First-principles data

Fe3MnSi4 (R3, No. 146), +0.8% equibiaxial strain in (0001)
functional: DFT (PBEsol)
volume: 11.0 Å³/atom

B35 FeGe
functional: PET-OMat-S (machine-learned potential)
volume: 14.4 Å³/atom
measured: FeGe (P213): volume 12.89 Å³/atom (diffraction)

Zn2Cd3Te5 (Cm, No. 8)
functional: r2SCAN meta-GGA
volume: 32.4 Å³/atom

ZnLiBN2 (I-4m2, No. 119)
functional: r2SCAN+rVV10
volume: 11.9 Å³/atom

Ba2Ge2AsP3 (C2, No. 5), +1.6% strain applied along the [001] axis
functional: PET-OMat-S (machine-learned potential)
volume: 27.3 Å³/atom

BaBF5 (Pmn21), +1.5% biaxial strain in the (001) plane
functional: HSE06 hybrid DFT
volume: 14.1 Å³/atom

Pd4Mn (P-1, No. 2)
functional: PET-OMat-S (machine-learned potential)
volume: 15.2 Å³/atom

Mn5Fe (Amm2)
functional: r2SCAN meta-GGA
volume: 10.3 Å³/atom

MnCu2AgSe4 (Ama2, No. 40)
functional: r2SCAN meta-GGA
volume: 22.3 Å³/atom

In2MgSiN4 (I-42m, No. 121), +2.4% equibiaxial strain in (001)
functional: r2SCAN meta-GGA
volume: 13.1 Å³/atom

ZrTi4S10 (P-3m1, No. 164)
functional: optPBE-vdW
volume: 20.7 Å³/atom

InNi2La2 (P4/mbm, No. 127)
functional: DFT (PBEsol)
volume: 21.5 Å³/atom